Simulation summary

Task: estimate the r2SCAN+D3 result for Ba2InSbSe5 [Cmc21].
Answer: unit cell dimension a 4.301 Å, length of lattice vector b 19.036 Å and c 13.165 Å
When it is measured, a = 4.305, b = 18.968, c = 13.034 Å (153 K, X-ray diffraction, on the paper's own axes).

Task: estimate the r2SCAN+D4 result for lanthanum tetraboride (LaB4) [P4/mbm].
Answer: unit cell dimension a 7.299 Å and c 4.173 Å
Measurements on it find a = 7.325, c = 4.181 Å (UB4 type, single crystal, 293 K, X-ray diffraction).

Q: What does r²SCAN give for C15 GdPt2?
A: The spin magnetic moment of Gd is 7.12 μ_B.

Task: estimate the AM05 result for scheelite-type lutetium lithium fluoride.
Answer: calculated energy band gap 7.35 eV
Experimentally, it has a band gap of 10.4 eV (scheelite, single crystal).

Task: estimate the LAK result for rhombohedral silver tantalate [R3c].
Answer: ΔEf -2.37 eV per atom

Task: estimate the r2SCAN+rVV10 result for C [Fd-3m].
Answer: volume 5.6 Å3/atom
When it is measured, the volume is 5.67 Å³/atom (323 K, diffraction).

Q: What does HSEsol give for NaCl-type uranium(III) nitride?
A: The unit cell dimension a is 4.880 Å.
In experiments on it, a = 4.88 Å (face-centred cubic).

Q: What does PBE+D3 give for sphene (calcium titanosilicate) [C2/c]?
A: The single-crystal elastic constant C33 is 240 GPa, the single-crystal elastic constant C44 is 50.0 GPa and the single-crystal elastic constant C66 is 65.1 GPa.

Task: estimate the r2SCAN+D4 result for lithium tetrahydridoborate (LiBH4) [Pnma].
Answer: ΔEf -0.38 eV per atom
Experimentally, it has a formation enthalpy of -45 kcal/mol (298 K).

Task: estimate the HSE06 with spin-orbit coupling result for Li2In2SiSe6 [Cc] (structure relaxed with r2SCAN+rVV10).
Answer: calculated Eg^dir 2.40 eV
In experiments on it, the optical gap is 2.54 eV (at an unstated temperature).

Task: estimate the HSEsol result for double perovskite barium gadolinium niobate [I4/m].
Answer: volume 14.9 Å3/atom
Experiment gives it a volume of 15.33 Å³/atom (diffraction).

Task: estimate the PBE result for rock-salt SrSe [Fm-3m].
Answer: low-frequency dielectric constant 11.9
Measurements on SrSe (Fm-3m) find a static permittivity of 8.5.